DFT results

r2SCAN predicts that LiY₂Sc₃Si₂Te (I4/mmm) has a V/N of 23.1 Å3/atom. r2SCAN predicts that Fe3Pt (P4/mmm) has a V/N of 12.9 Å3/atom. In the lab, Fe3Pt (Pm-3m) shows a volume of 12.97 Å³/atom (diffraction). r2SCAN gives WAl₃ (C2/m) a V/N of 15.0 Å3/atom. r2SCAN gives Ca2Pt(OH)2S2 (C2/m) a V/N of 16.2 Å3/atom.